Calculated properties

Sr2ZnN2 (I4/mmm); r2SCAN meta-GGA; cell volume per atom 19.0 Å³ per atom; vs expt.: volume 19.24 Å³/atom (diffraction)
monoclinic F6 Hg2 Mn1 (P2_1/c); r2SCAN+U+rVV10; cell volume per atom 13.5 Å³ per atom
tetragonal As2 Cu1 Sb1 (I-42d); r2SCAN+rVV10; cell volume per atom 23.9 Å³ per atom
monoclinic F6 Nb1 Y1 (Pm); r2SCAN meta-GGA; cell volume per atom 14.6 Å³ per atom
triclinic K8 O9 Pb2 (P1); r2SCAN meta-GGA; cell volume per atom 20.8 Å³ per atom
Rb6BaI8 (Fm-3m); r2SCAN meta-GGA; cell volume per atom 54.2 Å³ per atom
Ti2Ga2N (R-3m); r2SCAN meta-GGA; cell volume per atom 14.1 Å³ per atom
Si2Se3 (P-3); r2SCAN+rVV10; cell volume per atom 29.1 Å³ per atom